{"compound": "AlZn2Zr2", "space_group": "Cmmm", "method": "DFT (r2SCAN)", "magnetization M [μB per atom]": 0.00}
{"compound": "Ge3Y5", "space_group": "P6_3/mcm", "method": "DFT (r2SCAN)", "magnetization M [μB per atom]": 0.00}
{"compound": "Mo2Si", "space_group": "I4/mcm", "method": "DFT (r2SCAN)", "magnetization M [μB per atom]": 0.00}
{"compound": "La2(CN2)3", "space_group": "C2/c", "method": "DFT (r2SCAN)", "magnetization M [μB per atom]": 0.00}
{"compound": "alpha-BiNbO4", "method": "DFT (r2SCAN)", "magnetization M [μB per atom]": 0.00}
{"compound": "CuGaMg", "space_group": "Amm2", "method": "DFT (r2SCAN)", "magnetization M [μB per atom]": 0.00}
{"compound": "chalcopyrite P2SnZn", "space_group": "I-42d", "method": "DFT (r2SCAN)", "magnetization M [μB per atom]": 0.00}
{"compound": "NiTe2V", "space_group": "P-3m1", "method": "DFT (r2SCAN)", "magnetization M [μB per atom]": 0.00}
{"compound": "Ca2MgNi16", "space_group": "R3m", "method": "DFT (r2SCAN)", "magnetization M [μB per atom]": 0.46}
{"compound": "Co2FeSi", "space_group": "Fm-3m", "method": "DFT (r2SCAN)", "magnetization M [μB per atom]": 1.50, "experimental value": "saturation moment per atom = 1.48 μB (1.8 K, SQUID magnetometry)"}
{"compound": "Ga2LaMg6", "space_group": "P4/mmm", "method": "DFT (r2SCAN)", "magnetization M [μB per atom]": 0.00}
{"compound": "Hf2Ti3BN4", "space_group": "C2/m", "method": "DFT (r2SCAN)", "magnetization M [μB per atom]": 0.00}